HSE06@PBE gives Li2TaNbO6 (R3) (+2% biaxial strain in the (0001) plane) a theoretical direct gap Eg,dir of 5.973 eV.

GGA-PBEsol gives Hf5Zr3N8 (#8) a volume per atom of 11.5 Å^3/atom.

LDA predicts that PtSSe (P-1) (P-1 order with 62% unlike pairs) has a DOS near EF (about ±0.4 eV) of 0.206 states/eV per atom.

revPBE predicts that ZrHfCN (#8) (+1% isotropic strain within the (010) plane) has a theoretical energy band gap of 0.00 eV.

GGA-PBEsol gives CdSnSe2 (P-4m2) an E_form of -0.30 eV/atom.

GGA-PBE predicts that Sc2Te2Se (#119) (remark: without LO-TO splitting) has a highest-frequency Γ mode without LO–TO splitting of 286 1/cm.

When unstrained Fe2SiO4 (Fd-3m) is measured, the volume is 9.98 Å³/atom (293 K, diffraction). PET-OMat-S (machine-learned potential) gives gamma-Fe2SiO4 (Fd-3m) (+3% biaxial strain in the (001) plane) a volume per atom of 10.6 Å^3/atom.

GGA-PBE predicts that AgMnO2 (P63/mmc) has a DOS near EF (about ±0.2 eV) of 0.455 states/eV per atom, a degree of spin polarisation around EF of 89.86 % and a maximum site-projected spin moment of 3.324 Bohr magnetons.